crystal	space group	system	experiment	functional	average volume per atom [Å^3/atom]
KLaS4Si	P2_1/m, No. 11	(001) in-plane biaxial strain of -1.2%	-	PBEsol	24.7
Al2Ga2N3Sb	Pm, No. 6	-	-	PET-OMAD-S (machine-learned potential)	15.4
Ga3AlIn2N6	P31m	-1.5% uniaxial strain along [1-100]	-	PBEsol	12.4
cubic CsF3Pb	-	-	volume = 22.12 Å³/atom (diffraction)	r2SCAN	22.6